DFT results

* Janus PtSSe [P3m1], P3m1-type order, 50% pairs of dissimilar atoms: PBE+D3(BJ) average volume per atom 18.4 Å^3/atom
* GaInSb2 [P3m1]: PET-OMAD-S (machine-learned potential) average volume per atom 31.5 Å^3/atom
* ZnMg3O4 [Cmmm], under biaxial strain of +2.4% in the (001) plane: GGA-PBE average volume per atom 10.1 Å^3/atom
* Ge2Bi2Te5 [Cm]: optB88-vdW average volume per atom 34.8 Å^3/atom
* Rh7Eu4As6 [Im-3m]: PBE+U average volume per atom 18.6 Å^3/atom
* Mn2LaSi2 [I4/mmm], under biaxial strain of +3% in the (001) plane: PET-OMat-S (machine-learned potential) average volume per atom 17.5 Å^3/atom [observed: unstrained Mn2LaSi2 (I4/mmm): volume 17.96 Å³/atom (diffraction)]
* MnP-type NiSi [Pnma], under biaxial strain of -3% in the (001) plane: PET-OMat-S (machine-learned potential) average volume per atom 11.8 Å^3/atom [observed: unstrained NiSi (Pnma): volume 12.15 Å³/atom (diffraction)]
* HfSi2N4 [I-42d]: GGA-PBE average volume per atom 10.7 Å^3/atom